Calculated properties

| formula | space group | case | functional | remark | result | measured |
|---|---|---|---|---|---|---|
| ordered Si<sub>0.5</sub>Sn<sub>0.5</sub> | Cm, no. 8 | phosphorus substitutional on silicon (site 3 of 5), 1 in 15 | DFT-PBEsol | - | cell length a 7.328 Å; lattice parameter b 4.228 Å; c 17.49 Å; mean dopant–neighbour distance over the 4 closest atoms 2.537 Å; per-atom volume change ΔV/V<sub>0</sub> -0.198 % | - |
| α-germanium monoselenide | Pnma, no. 62 | 2D sheet, 1 layer | GLLB-SC | - | calculated smallest direct gap 1.849 eV | GeSe (Pnma): smallest direct gap 1.52 eV (nanostructure, 4 layers, diffuse reflectance) |
| SnSi5 | Imm2 | (010) surface, 5.9 Å film, hydrogen-capped | DFT-PBEsol | - | calculated smallest direct gap 1.044 eV | - |
| NaAlSTe | Pmm2 | As substituting for Te, 1 in 8 | DFT-PBEsol | doubtful | total spin magnetic moment of the cell 0.332 μB; maximum local spin moment 0.086 μB | - |
| calcite-type gallium borate | - | tin substitutional on gallium, 1 in 8 | DFT-PBEsol | - | substitution energy E<sub>sub</sub> 2.59 eV | - |
| ordered In<sub>0.25</sub>Al<sub>0.75</sub>N | P3m1, no. 156 | neutral indium vacancy, 32-atom cell, from the pure elements | PET-OMat-S (machine-learned potential) | - | defect formation enthalpy ΔH<sub>f</sub> 4.97 eV | - |
| α-tin | Fd-3m, no. 227 | - | SevenNet-l3i5 (machine-learned potential) | - | K<sub>0</sub> 27 GPa | bulk modulus 42.5 GPa (semiconducting form) |
| h-TiAl<sub>2</sub> | - | - | DFT-PBEsol | - | average DOS within approximately ±0.2 eV of the Fermi level 0.451 states/eV per atom | - |
| ordered W<sub>0.5</sub>Mo<sub>0.5</sub>Te<sub>2</sub> | - | scandium substitutional on molybdenum in a sheet, 1 in 6 | DFT-PBE | - | cell length a 3.498 Å; lattice parameter b 6.420 Å; thickness d from the bottommost to the topmost atom 4.207 Å; mean dopant–neighbour distance over the 8 closest atoms 3.042 Å; relative variation of the area per atom 1.518 % | - |
| ordered Cd<sub>0.5</sub>Zn<sub>0.5</sub>Se | P-4m2, no. 115 | neutral hydrogen interstitial, 32-atom cell, from the pure elements | SevenNet-0+D3(BJ) (machine-learned potential) | - | defect formation enthalpy ΔH<sub>f</sub> 0.78 eV | - |
| Zr2Se3S | Cm | - | PET-OMat-S+D3(BJ) (machine-learned potential) | - | heat of formation -1.43 eV atom⁻¹ | - |
| ordered In<sub>0.5</sub>Ga<sub>0.25</sub>Al<sub>0.25</sub>N | P3m1, no. 156 | neutral indium-on-gallium antisite (site 2 of 2), 48-atom cell, from the pure elements | PET-OMat-S (machine-learned potential) | - | defect formation enthalpy ΔH<sub>f</sub> 0.92 eV | - |
| In<sub>2</sub>AlP<sub>2</sub>Sb | Imm2, no. 44 | - | DFT-PBE | - | direction-averaged hole mass m<sub>h</sub> (harmonic mean) 0.117 m_0 | - |
| ordered Zr<sub>0.5</sub>Ti<sub>0.5</sub>SSe | P3m1, no. 156 | neutral sulfur vacancy (next to 3 Zr), under -3% of biaxial strain in the (0001) plane, 24-atom cell | DFT (LDA) | doubtful | total spin magnetic moment of the cell 0.154 μB; maximum local spin moment 0.021 μB | - |
| Cs<sub>2</sub>LiGaH<sub>4</sub>F<sub>2</sub> | C2/m, no. 12 | - | DFT-PBEsol | - | density 4.031 g/cm3; average nearest-neighbor distance 2.047 Å; cell length a 10.62 Å; lattice parameter b 6.020 Å; c 4.957 Å; β (conventional cell) 90.87 deg | - |
| Al<sub>3</sub>PAsSb(010) surface | Cm, no. 8 | 8.2 Å film | revPBE | - | calculated band gap 1.09 eV | - |
| rock-salt indium(III) arsenide(001) surface | Fm-3m, no. 225 | 17.3 Å film | DFT-PBE | - | average nearest-neighbor distance 2.820 Å; film thickness (nucleus to nucleus) 14.63 Å; minimum atomic pair distance r<sub>min</sub> 2.804 Å | - |
| SrTaNO<sub>2</sub>(010) surface | Pmc2<sub>1</sub>, no. 26 | 23.0 Å film | DFT-PBE | doubtful: it includes the strain energy of another functional's geometry | E<sub>surf</sub> 1.77 J m-2 | - |
| K₂PbPCl(100) | Cmmm, orthorhombic | d_slab = 13.1 Å | DFT-PBE | - | E<sub>surf</sub> 0.02 J m-2 | - |
| PbSnO<sub>2</sub> | P4mm, no. 99 | 2D sheet, 1 layer | HSE06@PBE | doubtful | valence band maximum below the vacuum level 5.00 eV | - |
| GaB<sub>3</sub>P<sub>4</sub> | P-43m, no. 215 | - | MS2 | - | heat of formation -0.25 eV atom⁻¹ | - |
| ordered W<sub>0.6</sub>Mo<sub>0.4</sub> | - | (100)-cut slab, about 13 Å thick ({211} on the underlying cubic axes), with Ru for the outermost W | DFT-PBE | - | E<sub>vac</sub> − E<sub>F</sub> 4.58 eV | - |
| epsilon-FeSi | P213 | - | PET-OMat-S (machine-learned potential) | - | heat of formation -0.51 eV atom⁻¹ | formation enthalpy -78.5 kJ/mol (at 298 K, by metal solution calorimetry) |
| LaScO3 | C2/m | - | MACE-MPA-0+D3(BJ) (machine-learned potential) | - | volume per atom 14.5 A^3/atom | LaScO3 (Pnma): volume 13.31 Å³/atom (diffraction) |